monoclinic Rb2Te5 (#12) was studied in r2SCAN, where its V/N equals 40.4 Å³/atom.
CaF2 (Fm-3m) was studied in SevenNet-l3i5 (machine-learned potential), where its V/N equals 14.0 Å³/atom. As measured, CaF2 (Fm-3m) has a volume of 13.50 Å³/atom (100 K, diffraction).